Compound & Symmetry & Case & Functional & Remark & Volume [Å³ per atom] & lab value \\
\hline
NbCu2CoAl2 & Pmma & +1% uniaxial strain along [010] & r2SCAN meta-GGA & - & 13.1 & - \\
Rh4Fe & R-3m & at 4 GPa & r2SCAN meta-GGA & doubtful & 13.3 & - \\
NbMnAs & P$\bar{6}$2m & - & DFT (PBEsol) & not the ground state; doubtful: the cell's symmetry or starting geometry may have kept it from a lower structure & 14.1 & - \\
Pd$_9$NiAg$_2$ & P4/mmm & -3% biaxial strain in the (001) plane & MACE-MPA-0 (machine-learned potential) & - & 15.2 & - \\
Ba$_2$LaCoO$_6$ & Fm$\bar{3}$m & +1% biaxial strain in the (001) plane & DFT (PBEsol) & - & 14.7 & - \\
CoNi$_5$ & P$\bar{6}$2m & +2% biaxial strain in the (0001) plane & CHGNet 0.3.0 (machine-learned potential) & - & 11.0 & - \\
MoNi$_4$ & I4/m & - & SevenNet-0 (machine-learned potential) & - & 11.7 & volume 11.66 Å³/atom (diffraction) \\
Ga3Al3N4P2 & P3m1 & -3% uniaxial strain along [11-20] & DFT (PBEsol) & - & 13.3 & - \\
In5P2Bi2Sb & C2 & +0.75% biaxial strain in the (001) plane & SG4 & - & 31.7 & - \\
CO2 & Pnma & - & r2SCAN+D3(BJ) & - & 13.6 & CO2 (Pa-3): volume 14.82 Å³/atom (150 K, diffraction) \\
RuCo2CuAl4 & I4/mmm & +0.75% biaxial strain in the (001) plane & PET-OMat-S (machine-learned potential) & - & 12.6 & - \\
C$_2$H$_6$N$_{10}$O$_2$ & P$\bar{1}$ & at 6 GPa & PET-OMat-S+D3(BJ) (machine-learned potential) & doubtful: it relaxed to a cell whose proportions differ from the given one's by over 8% & 7.6 & C2H6N10O2 (P-1) at ambient pressure: volume 8.73 Å³/atom (153 K, diffraction) \\